First-principles data

| compound | space group | system | method | remark | result | experiment |
|---|---|---|---|---|---|---|
| ScPbPBr2 | P-6m2 | on the lattice of ScPbPI2 | HSEsol | - | calculated bandgap energy 1.7 eV | - |
| tetragonal Pd3Ni3Mn2N2 | P4mm | uniaxial strain ∥ [001]: -0.8% | PBE | - | average Poisson strain 0.258 % | - |
| trigonal ScBN2 | P3m1 | - | SevenNet-l3i5 (machine-learned potential) | - | min. optical phonon freq. at Γ (imag. as negative) 179.7 cm^-1 | - |
| CsNiI3 | P63/mmc | - | PBE | - | net magnetization 0.0 Bohr magnetons per atom | - |
| orthorhombic PdAsSe | Immm | under 20 GPa | rev-vdW-DF2 | - | D(E) averaged from about 0.2 eV below to about 0.2 eV above EF 0.482 states/eV per atom | - |
| Pb2SnSe4 | Ama2 | - | AM05 | - | orientationally averaged effective hole mass (harmonic average) 0.614 m₀ | - |
| cubic Ta6AuPd | Pm-3 | - | PBEsol | - | D(E) averaged from about 0.2 eV below to about 0.2 eV above EF 1.198 states/eV per atom | - |
| Mg4S2SeTe | P3m1 | - | PBEsol | - | calculated direct band gap 1.370 eV | - |
| trigonal Cd4SSe2Te | P3m1 | +1% (0001) biaxial strain, out-of-plane dimension fixed | HSE06 | - | calculated bandgap energy 0.6 eV | - |
| tetragonal Ag2AlInTe4 | I-4 | -0.8% biaxial strain parallel to (001) | PBE | - | calculated bandgap energy 0.6 eV | - |
| cubic HgZn2Sn | F-43m | - | PBE+D3(BJ) | - | D(E) averaged from about 0.2 eV below to about 0.2 eV above EF 0.382 states/eV per atom; Fermi-surface average of vF 11.29 10⁵ m/s | - |
| hexagonal TiCu | P-6m2 | -2.4% (0001) biaxial strain, out-of-plane dimension fixed | EAM (force field) | doubtful: it relaxed to a cell whose proportions differ from the given one's by over 8%; without LO-TO splitting | ω_max(Γ) 299 cm^-1 | - |
| hexagonal Ga2SeS | P-6m2 | ordering with P-6m2 symmetry, 0% of pairs unlike | PBE+D4 | doubtful: it includes the strain energy of another functional's geometry | formation enthalpy -0.7 eV/atom | - |
| orthorhombic Ti6AlInC2 | Pmma | -1.5% biaxial strain parallel to (100) | LDA | - | D(E) averaged from about 0.4 eV below to about 0.4 eV above EF 0.657 states/eV per atom | - |
| hexagonal STO (SrTiO3) | P63/mmc | uniaxial strain ∥ [1-100]: +1% | MACE-MPA-0+D3(BJ) (machine-learned potential) | - | average volume per atom 12 Å³ per atom | unstrained SrTiO3 (Pm-3m): volume 11.85 Å³/atom (diffraction) |
| CdZrCSe | P3m1 | - | PET-OMAD-S+D3(BJ) (machine-learned potential) | without LO-TO splitting | ω_max(Γ) 698 cm^-1 | - |